Cs₂NaIrCl₆ in Fm3̄m / LDA (remark: doubtful) / average high-frequency dielectric constant 3.356 / direction-averaged n(0) 1.832
La₆MoSe₁₂ in R3̄ / PBEsol / volume 28.5 Å^3/atom
hexagonal lanthanum(III) oxide, +0.75% uniaxial strain along [1-100] / r2SCAN / unit-cell parameter a 3.953 Å / unit cell dimension c 6.116 Å / calculated density 6.577 g/cm³ / average nearest-neighbor distance ⟨dNN⟩ 2.437 Å / minimum first-shell distance around O 2.368 Å / longest center-to-vertex distance in the O coordination polyhedron 2.759 Å [measured: unstrained La2O3 (P-3m1): density = 6.51 g/cm³ (theoretical full density); unstrained La2O3 (hexagonal, P-3m1): a = 3.938, c = 6.136 Å (precipitate in Ti alloy)]
B2 PdCu in Pm-3m / PET-OMat-S (machine-learned potential) (remark: without LO-TO splitting) / highest phonon wavenumber at q = 0 (without LO–TO splitting) 209 cm-1
LaY3Ni4 in Cm / r2SCAN / formation energy -0.35 eV per atom
AuHg₂AlS₄ in I4̄2m / r2SCAN / volume 23.3 Å^3/atom
Sc₂CaSnO₆ in R3 / r2SCAN / orientationally averaged effective hole mass (harmonic average) 2.681 m_e
ZrCu₆Al in P4/mmm / r2SCAN / mean density of states in a window of roughly ±0.2 eV centred on EF 0.517 states/eV per atom
InPS₄ in I4̄ / r2SCAN / unit-cell parameter a 5.742 Å / unit cell dimension c 9.047 Å / calculated density 3.051 g/cm³ / average nearest-neighbor distance ⟨dNN⟩ 2.119 Å / minimum first-shell distance around In 2.499 Å / longest center-to-vertex distance in the In coordination polyhedron 2.499 Å [measured: a = 5.6 Å (tetragonal), density = 3.16 g/cm³ (tetragonal)]
BaHBrCl in Pm / HSE06 / lowest ω_opt(Γ) (< 0 if imaginary) 43.33 cm-1
NaRuF6 in R-3 / r²SCAN+rVV10 / maximum atom-resolved spin moment 2.188 Bohr magnetons
MgH₄O₂BrCl in Cm / AM05 / average high-frequency dielectric constant 2.553 / direction-averaged n(0) 1.598
Ga2O3 in R-3, at 6 GPa / LDA / volume 9.7 Å^3/atom [measured: Ga2O3 (C2/m) at ambient pressure: volume = 10.44 Å³/atom (273 K, diffraction)]
SrTa2S4O2 in C2 / rMS-RPBEl / calculated band gap 2.15 eV
Ti₃NbC in Pm3̄m / LDA / calculated band gap 0.00 eV
Na4Mg2Zn2Sb3As in Fmm2 / B1WC (remark: doubtful: it includes the strain energy of another functional's geometry) / ΔE_mix vs. P4̄m2 Na₂MgZnAs₂ and P4̄m2 Na₂MgZnSb₂ -2.160 meV per atom
V₂GeO in R3m / MACE-MPA-0 (machine-learned potential) (remark: doubtful: it relaxed to a cell whose proportions differ from the given one's by over 8%) / bulk modulus B 132 GPa
KSnS₃ in P1̄ / PBEsol (remark: without LO-TO splitting) / highest phonon wavenumber at q = 0 (without LO–TO splitting) 457 cm-1
NaLi2N9 in C2/m / PBEsol (remark: doubtful) / orientationally averaged effective hole mass (harmonic average) 2.082 m_e
AgInSiSe4 in I-4 / DD-r²SCANH / calculated band gap 2.54 eV
NbRh₂Pd in P4/mmm / WC / formation energy -0.48 eV per atom
PtAu3 in P4/mmm / r2SCAN / in-plane ρ0 × λ (⊥ c) 8.607 10⁻¹⁶ Ω m² / ρ × λ parallel to the c axis 11.01 10⁻¹⁶ Ω m²
LiSnF₃ in R3m, on the lattice of LiGeF3 / MS2 / calculated band gap 3.66 eV
Zr2AgSi in P4/mmm / HSE06 / volume 18.5 Å^3/atom
ZnCd₂Se₃ in Cc / LDA / calculated direct band gap 0.629 eV [measured: ZnCd2Se3 (alloy, P63mc): band gap = 1.99 eV (295 K, photoluminescence)]
ordered AlSb₀.₂₅P₀.₇₅ in Amm2 / r2SCAN / calculated density 2.971 g/cm³ / average nearest-neighbor distance ⟨dNN⟩ 2.408 Å / unit-cell parameter a 3.990 Å / b lattice parameter 7.997 Å / unit cell dimension c 11.30 Å / mean distance between the antimony site and the 4 closest atoms 2.573 Å
PtAuAl₄ in P4/mmm / LAK (remark: doubtful) / mean density of states in a window of roughly ±0.4 eV centred on EF 0.366 states/eV per atom
HfSnSSe₃ in P3m1, at 1.5 GPa / HISS / calculated band gap 1.45 eV
MnRh₂Al₃ in P4/mmm / r²SCAN+SOC / mean density of states in a window of roughly ±0.2 eV centred on EF 0.315 states/eV per atom / maximum atom-resolved spin moment 2.732 Bohr magnetons / maximum absolute local orbital moment 0.026 Bohr magnetons
HfMnAu₄ in C2/m, +4.5% shear strain between [010] and [100] / r²SCAN+rVV10 / calculated band gap 0.00 eV
L10 VPt / r2SCAN / volume 14.0 Å^3/atom [measured: volume = 14.08 Å³/atom (diffraction)]
CdI2-type nickel(IV) oxide, +0.75% uniaxial strain along [1-100] / r²SCAN+D3(BJ) / unit-cell parameter a 2.795 Å / unit cell dimension c 4.339 Å / calculated density 5.154 g/cm³ / average nearest-neighbor distance ⟨dNN⟩ 1.862 Å / minimum first-shell distance around O 1.862 Å / longest center-to-vertex distance in the O coordination polyhedron 1.867 Å